Formula  Space group  System  Functional  Calculated lowest direct bandgap [eV]  observed
MgNa₂Se₂  Ibam, #72  uniaxial strain ∥ [001]: +2.4%, transverse dimensions constant  PBE0  3.745  -
SbTaCl₈  P2, #3  -  DFT-LDA  1.753  -
ordered SnS₀.₅Se₁.₅  -  freestanding sheet  HSE06@PBE  1.563  -
InGaAl2Sb4  Cm  -  DFT (PBEsol)  0.400  -
Cd₂BaP₂  P-3m1, #164  -2.4% (0001) biaxial strain, out-of-plane dimension fixed  HSE06@PBE  1.496  unstrained Cd2BaP2 (P-3m1): band gap = 1.46 eV (powder, photoluminescence)
La2Zr2O7  Fd-3m  -2.4% uniaxial strain along [001]  SCAN  4.250  -
MgCdSnGeO6  R3  on the lattice of MgZnSnGeO6  DFT (PBEsol)  2.371  -
ordered GaSe₀.₈₇₅S₀.₁₂₅  P3m1, #156  (0001) in-plane biaxial strain of +0.5%  PBE+D3(BJ)  0.697  -
NbCs₃O₈  I-42m, #121  -  vdW-DF-cx  3.003  -
ordered GaP₀.₅As₀.₅  Pmn2₁, #31  -  r2SCAN+rVV10  1.622  GaP0.5As0.5 (alloy, F-43m): smallest direct gap = 2.04 eV (polycrystal, 1e+17 carriers per cm³, 300 K, electroreflectance)
wurtzite AlP  P6₃mc, #186  -  GW (G0W0@PBE)  3.366  AlP (zincblende, F-43m): smallest direct gap = 3.63 eV (4 K, optical)
HfZrPbCaO₆  I-4, #82  -  DFT (PBE)  3.380  -